Computed values

In experiments on unstrained CdO (rocksalt, Fm-3m), the highest zone-centre phonon is 262 cm⁻¹ (infrared measurements). At the HSE06 level, CdO (cadmium oxide) (I4/m) (+3.6% uniaxial strain along [100], other dimensions held) (remark: without LO-TO splitting) shows a highest-frequency Γ mode without LO–TO splitting of 529 cm^-1.
According to MACE-MPA-0 (machine-learned potential), Hf2CuAs4 (P-4m2) (remark: without LO-TO splitting) has a highest-frequency Γ mode without LO–TO splitting of 200 cm^-1.